| Compound | Space group | System | Functional | Remark | Result | observed |
|---|---|---|---|---|---|---|
| Ca4ZnSi7 | Fmm2 | - | r²SCAN | - | spread of the superconducting gap over the Fermi surface in r2SCAN, with any correction for spin-orbit coupling 56 %; London penetration depth without defects in r2SCAN, with any correction for spin-orbit coupling 65 nm; coherence length without defects in r2SCAN, with any correction for spin-orbit coupling 47 nm; product of λ and the phonons' mean square energy in r2SCAN, with any correction for spin-orbit coupling 408 meV²; logarithmic mean energy of the phonons that couple in r2SCAN, with any correction for spin-orbit coupling 13.4 meV | - |
| V3N | R-3c | - | r²SCAN | - | density 6.15 g/cm³; energy above competing phases 67 meV/atom; cohesive energy 5.46 eV/atom; states at Fermi level 0.77 per eV per atom | V3N (phase not stated): density 5.987 g/cm³ (X-ray density) |
| Zn4Si10O23F2 | P21212 | - | r²SCAN | - | density 2.86 g/cm³; energy above competing phases 30 meV/atom; cohesive energy 5.82 eV/atom | - |
| Y$_2$LiNCl$_2$ | P6$_3$/mmc, no. 194 | start: r²SCAN | G₀W₀@r2SCAN | - | lifetime of electrons at 2 eV by G0W0 4.4 fs; inelastic mean free path of electrons at 2 eV by G0W0 1.3 nm; inelastic mean free path of electrons at 5 eV by G0W0 0.4 nm | - |
| InSb3O6 | C2 | - | HSE | - | computed least direct gap 3.57 eV | - |
| Zn$_2$SiS$_2$ | Imm2, no. 44 | temperature: 300 | Boltzmann equation in r2SCAN | - | mean lattice thermal conductivity in r2SCAN at 300 K 14.9 W/(m K); mean width of the phonons, as a share of their frequency, at 300 K by the Boltzmann equation in r2SCAN 1.55 %; share of the lattice thermal conductivity that is tunnelling between modes at 300 K by the Boltzmann equation in r2SCAN 2.20 % | - |
| WSc$_2$O$_6$ | Pbcn, no. 60 | - | r2SCANh | - | computed least direct gap 4.21 eV; density 5.95 g/cm³ | - |
| 2H-cuprous aluminate | P6$_3$/mmc, no. 194 | temperature: 300 | Boltzmann equation in r2SCAN | - | mean lattice thermal conductivity at 300 K by the Boltzmann equation in r2SCAN 63.76 W/(m K); lattice thermal conductivity in its worst direction at 300 K by the Boltzmann equation in r2SCAN 55.58 W/(m K); ratio of the best direction's lattice thermal conductivity to the worst's at 300 K by the Boltzmann equation in r2SCAN 1.44; mean width of the phonons, as a share of their frequency, at 300 K by the Boltzmann equation in r2SCAN 1.28 %; share of the lattice thermal conductivity that is tunnelling between modes at 300 K by the Boltzmann equation in r2SCAN 0.34 % | CuAlO2 (delafossite, R-3m): thermal conductivity 3.5 W/(m K) (298 K, bulk material) |
| Ga$_{12}$CdCs$_4$Sb$_6$P$_4$ | I$\bar{4}$3m, no. 217 | temperature: 300, bands: hse06, doping: 19 | Boltzmann transport at a constant relaxation time (r2SCAN's bands fitted to HSE06's, with spin-orbit coupling) | - | Seebeck coefficient with 10¹⁹ electrons per cm³ at 300 K from the bands alone -272 μV/K; conductivity mass with 10¹⁹ electrons per cm³ at 300 K 0.23 mₑ; complexity factor with 10¹⁹ electrons per cm³ at 300 K 6.7; peak power factor with electrons at 300 K for 10 fs 12.8 μW/(cm K²); peak power factor with electrons at 300 K for 10 fs along the best axis 12.8 μW/(cm K²); ratio of the best axis's peak power factor with electrons at 300 K to the worst axis's at that doping 1.0 | - |
| magnesium molybdate | I4$_1$32, no. 214 | temperature: 300 | Boltzmann equation in PET-MAD, on a structure that the potential relaxed and DFT didn't | - | share of the lattice thermal conductivity that is tunnelling between modes at 300 K by the Boltzmann equation in a learned potential 44.44 %; share of the heat-carrying phonons' scattering that is by four-phonon collisions at 300 K by the Boltzmann equation in a learned potential 6.2 %; free path beyond which half of the heat is carried at 300 K by the Boltzmann equation in a learned potential 25.6 nm; lattice thermal conductivity along a at 300 K by the Boltzmann equation in a learned potential 1.55 W/(m K); lattice thermal conductivity along b at 300 K by the Boltzmann equation in a learned potential 1.55 W/(m K); lattice thermal conductivity along c at 300 K by the Boltzmann equation in a learned potential 1.55 W/(m K) | - |
| CrFeF$_6$ | R$\bar{3}$, no. 148 | - | r2SCAN+U | - | bulk modulus 36 GPa | - |
| BiPb$_3$Te$_2$ | I4/mmm, no. 139 | - | r2SCAN+rVV10 | - | net moment 0.00 μB/atom | - |
| SnFe$_5$ | P$\bar{3}$m1, no. 164 | - | GGA-PBEsol | - | mean spin polarisation of a current that phonons alone scatter 73 %; largest spin polarisation along any direction of a current that phonons alone scatter 73 %; size of the mean spin polarisation of a current that phonons alone scatter 73 %; phonon-limited resistivity at 300 K along the best direction 11.34 μΩ cm | - |
| WInZnLiO$_6$ | R3, no. 146 | ISPIN = 1 | r2SCAN+U | - | energy of formation -2.06 eV/atom | - |
| Lu4Bi3Te | Pm-3m | spin-orbit: if heavy | the bands' velocities (r2SCAN, with PBEsol's spin-orbit correction) | - | plasma energy in r2SCAN, with any correction for spin-orbit coupling 3.48 eV | - |
| B1 lead(II) telluride | - | ISPIN = 1 | r2SCAN+rVV10 | - | volume 34.2 Å³/atom | PbTe (Fm-3m): volume 33.73 Å³/atom (diffraction) |
| WO2 | Fm-3m | temperature: 300 | HSE | without scattering by spins | lattice thermal conductivity in its best direction at 300 K by the Boltzmann equation in HSE06 43.86 W/(m K); mean lattice thermal conductivity with one isotope of each element at 300 K by the Boltzmann equation in HSE06 44.51 W/(m K); lattice thermal conductivity along a at 300 K by the Boltzmann equation in HSE06 43.86 W/(m K); lattice thermal conductivity along b at 300 K by the Boltzmann equation in HSE06 43.86 W/(m K); lattice thermal conductivity along c at 300 K by the Boltzmann equation in HSE06 43.86 W/(m K) | - |
| Cs2PbSi | I41/a | - | HSE | - | computed band gap 1.26 eV | - |
| HfBa$_2$Te$_2$Se$_2$(101) surface | Pbam, no. 55 | - | r2SCAN+rVV10 | - | surface energy 0.54 J/m2 | - |
| gallium monoxide(122) surface | Aea2, no. 41 | - | r²SCAN | - | surface energy 1.25 J/m2 | - |
| ZnAgSb | P$\bar{4}$3m, no. 215 | - | r²SCAN | - | net moment 0.00 μB/atom | - |
| AlInO$_3$ | R$\bar{3}$, no. 148 | - | HSE | - | computed band gap 4.40 eV | - |
| vanadium dioxide(100) surface | Pbcn, no. 60 | - | r²SCAN | - | surface energy 0.95 J/m2 | - |
| ReAlO$_4$ | C2/m, no. 12 | - | r²SCAN | - | density 7.90 g/cm³; energy above competing phases 2 meV/atom; cohesive energy 6.13 eV/atom | - |